Computed values

Within PBE+D3(BJ), MoSSe (space group P-6m2, No. 187) is found to have a volume of 18.4 Å³ per atom.
Within PET-OMat-S+D3(BJ) (machine-learned potential), Na2PtO6 (space group R-3, No. 148) (at a pressure of 3 GPa) is found to have a volume of 11.0 Å³ per atom.
Within PBEsol, ordered Ga1.5Al0.5O3 (space group R3, No. 146) (uniaxial strain ε = -2.4% along [1-100]) is found to have a mean transverse strain of 0.731 %.
La2CoSnO6 (space group Fm-3m, No. 225) (at a pressure of 10 GPa) was studied in LDA, where its net moment equals 0.00 μB per atom.
Y2GeSiO7 (space group Cm, No. 8) (+1.5% [001] uniaxial strain, lateral dimensions fixed) was studied in vdW-DF-cx (remark: doubtful), where its hole mass (harmonic mean over directions) equals 3.443 m_e.
Within GLLB-SC, InGa2N3 (space group Cm) (Cm order with 50% unlike pairs) is found to have a computed band gap of 1.54 eV.
Within PBE0@PBE, Al3As2Sb (space group P3m1, No. 156) (+1.5% [1-100] uniaxial strain, lateral dimensions fixed) is found to have a computed band gap of 1.59 eV.
ordered SbP0.5As1.5Ga (space group Pm, No. 6) was studied in PET-OMat-S (machine-learned potential), where its lowest optical phonon at the zone centre (negative if imaginary) equals 41.05 cm⁻¹.
1T-PtSe2 was studied in LDA (remark: without LO-TO splitting), where its top optical phonon equals 225 cm⁻¹.
Within SevenNet-0 (machine-learned potential), monoclinic HfO2 (space group P21/c) is found to have a volume of 11.6 Å³ per atom. In experiments on it, the volume is 11.53 Å³/atom (diffraction).
Within GLLB-SC, PbMgS2 (space group P3m1) is found to have a computed band gap of 2.57 eV.
ordered RbCl0.75Br0.25 (space group Pmmm, No. 47) was studied in MACE-MPA-0 (machine-learned potential), where its lowest optical phonon at the zone centre (negative if imaginary) equals 28.44 cm⁻¹.